DFT results

Task: estimate the r2SCAN result for Sr3Ca(O2)4 (I4/mcm).
Answer: magnetic moment 0.00 Bohr magnetons per atom

Q: What does r2SCAN give for SrLaAlTiO6 (110) (F-43m)?
A: The ionization potential is 6.45 eV.

Q: What does r2SCAN give for Ba7Si21N32 (Pm)?
A: The bulk modulus is 173 GPa.

Measurements on ZrW2O8 (P213) find an optical gap of 4.0 eV (at an unstated temperature).
Q: What does G0W0@r2SCAN give for zirconium tungstate (P-1)?
A: The computed G₀W₀ gap is 3.23 eV.

Q: What does r2SCAN+rVV10 give for Sr2La5O3N4 (112) (I4/mmm)?
A: The work function Φ is 2.09 eV.

Task: estimate the r2SCAN result for CaY5RuIr3Ge2Si4 (Cm).
Answer: magnetic moment 0.00 Bohr magnetons per atom

Q: What does r2SCAN give for Ti4CuO2 (Cmcm)?
A: The mass density is 5.69 g/cc, the energy relative to competing phases is 50 meV atom⁻¹, the cohesive energy is 5.71 eV/atom and the density of states at the Fermi level is 0.55 per eV per atom.

Task: estimate the r2SCAN result for Li2Mg30Zn8O39 (P-4m2).
Answer: magnetic moment 0.00 Bohr magnetons per atom

Q: What does r2SCAN give for Al23VTe12S24 (P1)?
A: The V/N is 25.9 Å³/atom.

Q: What does r2SCAN give for C14 Mo2Co3Si (remark: the magnetic order is undecided)?
A: The maximum on-site magnetic moment is 0.71 μB, the saturation magnetic polarisation Js is 0.11 T, the abs(P(EF)) is 19 % and the energy of the lowest non-ferromagnetic order relative to the ferromagnetic state is -1 meV per magnetic atom.

Q: What does r2SCAN give for orthorhombic molybdenum hemicarbide?
A: The V/N is 12.4 Å³/atom.

Q: What does r2SCAN give for rubidium orthovanadate (P2_13)?
A: The mass density is 3.86 g/cc, the energy relative to competing phases is 15 meV atom⁻¹ and the cohesive energy is 4.62 eV/atom.